First-principles data

Calculations on BiLiSr₄Te₃ (space group P6₃/mmc, No. 194) with HSE yield a calculated least direct gap of 2.37 eV and a calculated band gap with spin-orbit coupling of 0.96 eV.

Calculations on AgCuSe (space group C2/m) with r²SCAN yield a volume of 20 Å³/atom. As measured, AgCuSe (Pmmn) has a volume of 17.57 Å³/atom (diffraction).